{"formula": "B2 ruthenium aluminide", "xc": "DFT-PBE", "lattice parameter along the a axis [angstrom]": 3.003, "density ρ [g/cm³]": 7.850, "average nearest-neighbor distance [angstrom]": 2.601, "separation of the closest pair of atoms [angstrom]": 2.601, "measured": "a = 2.992 Å (diffraction), density = 7.87 g/cm³ (CsCl type (B2), theoretical density)"}
{"formula": "Ag4PdCuSn2", "sg": "Pm", "case": "Pd-site Au, 1 in 4", "xc": "DFT-PBEsol", "lattice parameter along the a axis [angstrom]": 5.009, "cell length b [angstrom]": 4.652, "unit-cell edge length c [angstrom]": 5.879, "average distance from the impurity site to the 12 nearest atoms [angstrom]": 2.926, "volume change per atom [%]": 0.830}